| Crystal | Symmetry | System | experimental value | Functional | Remark | Result |
|---|---|---|---|---|---|---|
| Mo1 W2 | Cmmm, No. 65 | - | - | HSE06 hybrid DFT | - | density of states within about 0.2 eV of the Fermi level 0.362 states/eV per atom |
| Ga5N3Sb2 | R3m | - | - | DFT (PBEsol) | - | volume 16.4 Å³ per atom |
| Hf1 Mo1 N3 Ti1 | P-3m1, No. 164 | - | - | MS-PBEl | - | density of states within about 0.4 eV of the Fermi level 0.470 states/eV per atom |
| Al1 Cu1 Ru2 | P4/mmm, No. 123 | - | - | DFT (PBEsol) | - | elastic constant C33 302.0 GPa; elastic constant C44 174.5 GPa; Drude plasma energy (mean over directions) 5.923 eV; Drude plasma energy (in the basal plane) 5.838 eV; Drude plasma energy (along c) 6.088 eV; resistivity times mean free path, ρλ (mean over directions) 6.950 10⁻¹⁶ Ω m² |
| Mg1 N2 Sc2 Y4 Zn1 | I4/mmm, No. 139 | - | - | HSE06 hybrid DFT | doubtful: the cell and its end members may not have kept one structure | energy of mixing from MgY2ScN and ZnY2ScN in the P4/mmm structure 8.403 meV/atom |
| Ba3 Se5 V1 | I4/mcm, No. 140 | - | - | r2SCAN meta-GGA | - | largest spin moment on one atom 1.035 μB |
| wurtzite boron nitride | - | -1.5% uniaxial strain along [11-20] | BN (hexagonal (layered), P63/mmc): smallest direct gap 6.42 eV (film, 300 K, photocurrent excitation spectroscopy) | AM05 | - | calculated smallest direct gap 8.174 eV |
| Cd1 S3 Te1 Zn3 | P3m1, No. 156 | at 2 GPa | - | r2SCAN meta-GGA | - | volume 22.5 Å³ per atom |
| Co2 Mn1 Pd1 | P4mm, No. 99 | at 3 GPa | - | r2SCAN meta-GGA | - | change in volume -1.818 % |
| Ca1 Ga2 Te4 | Cccm, No. 66 | - | - | r2SCAN meta-GGA | doubtful | static permittivity 15.2 |
| TiNbCN | P21/m | - | - | DFT (PBEsol) | without LO-TO splitting | top optical phonon 679 cm⁻¹ |
| Mg1 Pd1 Pt1 Sn1 | Pmmm, No. 47 | - | - | HSE12s+SOC | - | calculated band gap 0.00 eV |
| half-Heusler yttrium platinum antimonide | - | -0.75% uniaxial strain along [111] | - | r2SCAN meta-GGA | - | energy relative to the unstrained cell 0.585 meV/atom; uniaxial stress, positive in tension -1.047 GPa |
| Al6 Ir1 Ni1 Rh4 | I4/mmm, No. 139 | - | - | HSE06 hybrid DFT | - | energy of formation -1.20 eV per atom |
| Mg1 Rh5 | R32, No. 155 | at 12 GPa | - | HISS | - | calculated band gap 0.00 eV |
| Ni2Ge | P63/mmc | +2% biaxial strain in the (0001) plane | - | PET-OMat-S (machine-learned potential) | - | lowest optical phonon at the zone centre (negative if imaginary) 71.48 cm⁻¹ |